{"compound": "NaScSi2O6 pyroxene", "method": "r2SCAN", "V/N [Å^3/atom]": 11.4, "experiment": "volume = 11.38 Å³/atom (298 K, diffraction)"}
{"compound": "η-MgZn2", "space_group": "P63/mmc, No. 194", "method": "r2SCAN", "phonon energy at which the cumulative resistivity at 77 K reaches 50% of its total [meV]": 13}
{"compound": "wurtzite BeS", "space_group": "P63mc, No. 186", "system": "free carriers (electrons)", "method": "HSE06 with spin–orbit coupling", "S (300 K, doping 1e+18 cm⁻³) [uV/K]": -440, "S (300 K, doping 1e+19 cm⁻³) [uV/K]": -247, "S (300 K, doping 1e+20 cm⁻³) [uV/K]": -88, "S (300 K, doping 1e+21 cm⁻³) [uV/K]": -63}
{"compound": "CdZnGe2P4", "space_group": "I-4, No. 82", "system": "at T = 300 K", "method": "r2SCAN", "frequency ω at which the normalized cumulative κL reaches 50% [1/cm]": 43, "frequency ω at which the normalized cumulative κL reaches 90% [1/cm]": 109}
{"compound": "AgP15", "space_group": "P-1, No. 2", "system": "p-type transport", "method": "HSE06 with spin–orbit coupling", "S (300 K, doping 1e+18 cm⁻³) [uV/K]": 570, "S (300 K, doping 1e+19 cm⁻³) [uV/K]": 374, "S (300 K, doping 1e+20 cm⁻³) [uV/K]": 192, "S (300 K, doping 1e+21 cm⁻³) [uV/K]": 40}
{"compound": "ZnIn2Te2Se2", "space_group": "C2", "system": "at 300 K", "method": "r²SCAN+rVV10", "lattice thermal conductivity κL in the a direction [W/m-K]": 4.9, "κL,b [W/m-K]": 3.9, "lattice thermal conductivity along [001] [W/m-K]": 4.2}
{"compound": "Ba2MgAs2", "space_group": "Cmc21, No. 36", "method": "HSE06 with spin–orbit coupling", "ratio of electrical conductivity to relaxation time at 900 K without doping [×10¹⁸ per Ω m s]": 0.00088}
{"compound": "Sr7CaPd2O12", "space_group": "R32, No. 155", "system": "at T = 600 K", "method": "r2SCAN", "lattice thermal conductivity κL [W/m-K]": 2.2, "isotope-pure lattice thermal conductivity (LTC) [W/m-K]": 2.2, "lattice thermal conductivity at a grain size of 100 nm [W/m-K]": 1.9, "lattice thermal diffusivity (D_lat) [mm²/s]": 0.81, "heat capacity at constant volume (Cv) [MJ/(m³ K)]": 2.72, "heat-capacity-weighted anharmonic phonon linewidth as a percentage of frequency": 3.8}
{"compound": "Ba2Ti4O9F2", "space_group": "C2/m, No. 12", "system": "p-type transport", "method": "r²SCAN with spin–orbit coupling", "remark": "The holes are so heavy that they may hop rather than move in bands, which the calculation assumes", "peak τ-scaled power factor σS²/τ at room temperature [×10¹⁰ W/(m K² s)]": 16, "peak τ-scaled power factor σS²/τ at 600 K [×10¹⁰ W/(m K² s)]": 23, "peak τ-scaled power factor σS²/τ at 900 K [×10¹⁰ W/(m K² s)]": 24}
{"compound": "CrMoSe2S2", "space_group": "P-6m2", "system": "at 600 K", "method": "r²SCAN+rVV10", "frequency ω at which the normalized cumulative κL reaches 50% [1/cm]": 93, "frequency ω at which the normalized cumulative κL reaches 90% [1/cm]": 155}
{"compound": "Co4B6O13", "space_group": "I-43m, No. 217", "method": "r²SCAN+U", "F_vib(50 K) [meV/atom]": 110, "F_vib(100 K) [meV/atom]": 109, "F_vib(200 K) [meV/atom]": 105, "F_vib(298 K) [meV/atom]": 96, "F_vib(600 K) [meV/atom]": 40, "F_vib(1000 K) [meV/atom]": -82}
{"compound": "ZnBeSe2", "space_group": "P-4m2, No. 115", "system": "free carriers (electrons)", "method": "r²SCAN with spin–orbit coupling", "peak τ-scaled power factor σS²/τ at room temperature [×10¹⁰ W/(m K² s)]": 12, "peak τ-scaled power factor σS²/τ at 600 K [×10¹⁰ W/(m K² s)]": 43, "peak τ-scaled power factor σS²/τ at 900 K [×10¹⁰ W/(m K² s)]": 86}